First-principles data

Calculations on MgZnIn4O8 in F-43m, No. 216 with PBEsol yield an energy of formation of -1.79 eV/atom.
With SevenNet-0 (machine-learned potential), we obtain for RuCo2NiSi8 in C2/m, No. 12 ((010) in-plane biaxial strain of -1%) a volume of 13.5 Å³/atom.
Calculations on BaReSbBi in I4/mmm with PBEsol (remark: doubtful) yield a density of states within about 0.2 eV of the Fermi level of 0.674 states/eV per atom.
With rVV10, we obtain for InScAl2N4 in P3m1, No. 156 ((10-10) in-plane biaxial strain of +2%) a hole mass (harmonic mean over directions) of 0.755 m_e, an energy relative to the unstrained cell of 8.924 meV/atom and a mean in-plane stress, positive in tension of 5.397 GPa.
Calculations on C54-titanium disilicide (+0.75% [010] uniaxial strain) with PBEsol yield a lattice constant a of 4.759 Å, a lattice constant b of 8.245 Å, a lattice constant c of 8.496 Å, a density of 4.146 g/cm³, a mean distance to the nearest neighbour of 2.523 Å and a shortest distance from Si to its first shell of neighbours of 2.517 Å. When TiSi2 (Fddd) is measured, a = 4.8, b = 8.27, c = 8.55 Å (quoted from Rosenkranz and Frommeyer, on the paper's own axes). When unstrained TiSi2 (orthorhombic, Fddd) is measured, the density is 4 g/cm³.
With MACE-MPA-0 (machine-learned potential), we obtain for Co2Sn in P63/mmc, No. 194 (6 GPa) a volume of 13.3 Å³/atom. Experimentally, Co2Sn (P63/mmc) at ambient pressure has a volume of 12.62 Å³/atom (diffraction).
With PBE, we obtain for Ge2Si5C5 in Cm, No. 8 (3 GPa) a lattice constant a of 14.60 Å, a lattice constant b of 3.250 Å, a lattice constant c of 6.624 Å, a density of 3.751 g/cm³, a mean distance to the nearest neighbour of 1.880 Å and a shortest distance from Ge to its first shell of neighbours of 2.018 Å.
With WC, we obtain for WPCl in P-6m2, No. 187 a density of states within about 0.2 eV of the Fermi level of 0.669 states/eV per atom.
Calculations on NiP2GeSe6 in C2, No. 5 (lattice parameters set to NiP2SnSe6 values) with vdW-DF-C09 yield a largest spin moment on one atom of 1.121 μB.
Calculations on InGaAl3Sb5 in Imm2, No. 44 with PBEsol yield an energy of formation of -0.10 eV/atom.
Calculations on a free-standing 2D crystal of TiSSe (biaxial in-plane strain ε = +3%) with PBEsol yield a lowest optical phonon at the zone centre (negative if imaginary) of 125.1 cm⁻¹.
With r2SCAN, we obtain for GaP (gallium monophosphide) in F-43m, No. 216 (lattice parameters set to InP values) a theoretical smallest direct gap of 0.362 eV. Experiment gives unstrained GaP (zincblende, F-43m) a smallest direct gap of 2.78 eV (300 K).
Calculations on Ca2CdGeO5 in Pmm2, No. 25 (+3% [100]/[001] shear strain) with LDA yield an energy relative to the unstrained cell of 0.317 meV/atom and a shear stress of 0.185 GPa.
With HSE03, we obtain for a free-standing 2D crystal of ordered ZrS0.5Se1.5 an electron affinity of 5.44 eV.
Calculations on H12CrAs4Cl2I in C2/m, No. 12 with LAK yield a net moment of 0.15 μB/atom.
Calculations on BaSnF6 (barium hexafluorostannate) in R-3, No. 148 ((0001) in-plane biaxial strain of -0.75%) with r2SCAN yield a volume of 14.3 Å³/atom.
With PET-OMat-S+D3(BJ) (machine-learned potential), we obtain for Ga2In2AsSb3 in Pm, No. 6 ((100) in-plane biaxial strain of -1%) a volume of 29.8 Å³/atom.
With MACE-MPA-0 (machine-learned potential), we obtain for HgMnTe2 in Cm, No. 8 a bulk modulus of 43 GPa.
With PBEsol, we obtain for SnPbZrNbO6 in Imm2, No. 44 (+1.5% [100] uniaxial strain) a volume of 13.9 Å³/atom.
With SevenNet-0+D3(BJ) (machine-learned potential), we obtain for Ga4Te2SeS in P3m1, No. 156 a bulk modulus of 26 GPa.
Calculations on Sr2RuO2S2 in I4/mmm, No. 139 ((110) in-plane biaxial strain of +1.5%) with PBEsol yield a density of states within about 0.2 eV of the Fermi level of 0.528 states/eV per atom, a spin polarisation near the Fermi level of -33.36 %, a largest spin moment on one atom of 1.185 μB, an energy relative to the unstrained cell of 4.157 meV/atom and a mean in-plane stress, positive in tension of 2.687 GPa.
With SevenNet-l3i5 (machine-learned potential), we obtain for Sc2InGaO6 in R3 a lowest optical phonon at the zone centre (negative if imaginary) of 140.3 cm⁻¹.
With PBE+D3(BJ), we obtain for MoSTe in P-3m1, No. 164 ((0001) in-plane biaxial strain of +1.6%) a lattice constant a of 3.372 Å, a lattice constant c of 12.85 Å, a density of 6.708 g/cm³, a mean distance to the nearest neighbour of 2.527 Å, a shortest distance from Mo to its first shell of neighbours of 2.433 Å and a longest distance from Mo to its first shell of neighbours of 2.714 Å.
Calculations on a free-standing 2D crystal of NiFePBr (+0.8% in-plane uniaxial strain perpendicular to the shortest lattice vector) with r2SCAN yield a density of states within about 0.2 eV of the Fermi level of 0.534 states/eV per atom, an energy relative to the unstrained cell of 0.524 meV/atom and a uniaxial stress, positive in tension of 0.542 N/m.
Calculations on CuNiSeTe in R3m, No. 160 (12 GPa) with PBE yield a density of states within about 0.2 eV of the Fermi level of 0.568 states/eV per atom and a mean Fermi velocity of 5.882 10⁵ m/s.
Calculations on CuWMoAl in F-43m, No. 216 with LDA yield a volume of 14.0 Å³/atom.
Calculations on Nb3AsP2 in Cm, No. 8 (Cm ordering, 42% unlike pairs) with PBEsol yield a density of states within about 0.4 eV of the Fermi level of 0.277 states/eV per atom.
Calculations on ordered Ge0.5Si0.5N in R3m, No. 160 with PET-MAD-S 1.6+D3(BJ) (machine-learned potential) yield an energy of formation of -0.59 eV/atom.
Calculations on HfZrNbN3 in P3m1, No. 156 ((0001) in-plane biaxial strain of +1.6%) with PBEsol yield a density of states within about 0.2 eV of the Fermi level of 0.353 states/eV per atom, an energy relative to the unstrained cell of 8.083 meV/atom and a mean in-plane stress, positive in tension of 7.191 GPa.
Calculations on ordered NiGe0.25Si0.75 in R3, No. 146 ((0001) in-plane biaxial strain of -1.2%) with PBE yield a volume of 11.8 Å³/atom.
With LDA, we obtain for CoAg in P-6m2 a density of states within about 0.2 eV of the Fermi level of 1.339 states/eV per atom, a mean Fermi velocity of 2.585 10⁵ m/s, a spin polarisation near the Fermi level of -76.32 % and a largest spin moment on one atom of 1.627 μB.
With PBE+D3(BJ), we obtain for Ta4RuS8 in P-3m1, No. 164 ((0001) in-plane biaxial strain of +1.5%) a density of states within about 0.4 eV of the Fermi level of 0.479 states/eV per atom, an energy relative to the unstrained cell of 6.405 meV/atom and a mean in-plane stress, positive in tension of 4.111 GPa.